K2NiF4-type distrontium ruthenate | optB88-vdW | lattice parameter a: 3.873 Å | cell length c: 12.840 Å [expt.: a = 3.87, c = 12.74 Å (K2NiF4 type)]
LaIn3 in Pm-3m, No. 221 | r2SCAN0 | lattice parameter a: 4.754 Å [expt.: a = 4.739 Å]